Calculations on a thin film exposing the (100) face of ZrCo2P2 (approximately 7 Å thick, indexed in the unit cell of the ordered structure) with HSE yield a calculated E_gap of 0.00 eV. With r2SCAN-L, we obtain for MgZn2SSe2 (Cm, #8) a calculated E_gap of 2.14 eV. With HSE, we obtain for Rb2ZrBr5Cl (I4mm, #107) a calculated E_gap of 3.95 eV. Calculations on a 2D form of HfSn3S5Se3 (Pm, #6) (2 layers thick) with HSE06+D3 yield a calculated E_gap of 1.10 eV. Calculations on the (10-10) surface of Mg3Y3Pd2Au (P-62m) (19.3 Å film) with HSE yield a calculated E_gap of 0.00 eV. With r²SCAN, we obtain for ordered Al0.75Ga0.25BiS2 (P-1, #2) a calculated E_gap of 0.00 eV. With HSE, we obtain for the (110) surface plane of ordered PbS0.25Se0.5Te0.25 (P4/mmm, #123) (d_slab = 9.2 Å) a calculated E_gap of 0.91 eV. With HSEsol+SOC, we obtain for a (001) film of RbNaMgO2 (about 9 Å thick (on the ordered crystal's own axes)) a calculated E_gap of 2.92 eV. With r²SCAN, we obtain for Sc3Ru2Pt (P4/mmm, #123) a calculated E_gap of 0.00 eV. Calculations on a thin film exposing the (11-20) face of IrB (~14 Å thick, outermost Ir replaced by Ru) with HSE yield a calculated E_gap of 0.00 eV. Calculations on ordered RuAl1.5Ga0.5 (C2, #5) with HSE yield a calculated E_gap of 0.61 eV. In the lab, bulk La2Sb (I4/mmm) shows a band gap of 0 eV (a metal, no gap). With HSE12, we obtain for the (001) surface plane of La2Sb (Pnma, #62) (d_slab = 10.5 Å) a calculated E_gap of 0.00 eV. With r2SCAN+SOC, we obtain for HfTiSn (P-62m) a calculated E_gap of 0.00 eV. Calculations on a sheet of Cd2SnBr6 (C2/m) (1 layer) with HISS+SOC yield a calculated E_gap of 3.93 eV. Calculations on the (110) surface plane of Sc5GeTe4 (I4/m, #87) (d_slab = 12.9 Å) with GGA-PBEsol yield a calculated E_gap of 0.00 eV. With HSE12s, we obtain for TiS2I2 (C2/m) a calculated E_gap of 1.66 eV. Experiment gives bulk LaIr2Ge2 (P4/nmm) a band gap of 0 eV (a metal, no gap). With r²SCAN, we obtain for the (100) surface plane of LaIr2Ge2 (P4/nmm, #129) (d_slab = 8.5 Å) a calculated E_gap of 0.00 eV. Calculations on Ru4CoAl5 (P4/mmm) with HSE12 yield a calculated E_gap of 0.00 eV. Calculations on the (100) surface of Ni3Ge (I4/mmm) (3.6 Å film) with PBEsol+DMFT yield a calculated E_gap of 0.00 eV. In experiments on bulk RuO2 (phase not stated), the band gap is 0 eV (metallic, no gap). With TM, we obtain for the (110) surface of RuO2 (C2/m) (9.0 Å film) a calculated E_gap of 0.00 eV. With SOGGA, we obtain for the (110) surface plane of MnFe2CoNi2 (P4/mmm, #123) (d_slab = 3.4 Å) a calculated E_gap of 0.00 eV. Measurements on bulk GeO2 (rutile, P42/mnm) find a band gap of 4.68 eV. With GGA-PBEsol, we obtain for the (100) surface plane of rutile GeO2 (P4_2/mnm, #136) (d_slab = 4.4 Å) a calculated E_gap of 2.66 eV. Calculations on the (10-11) surface of Pt2Ag3 (R-3m) (4.8 Å film) with HSE12s yield a calculated E_gap of 0.00 eV. Calculations on ordered In0.8Ga0.2As0.6Sb0.4 (R3m, #160) with r2SCAN+rVV10+SOC yield a calculated E_gap of 0.00 eV.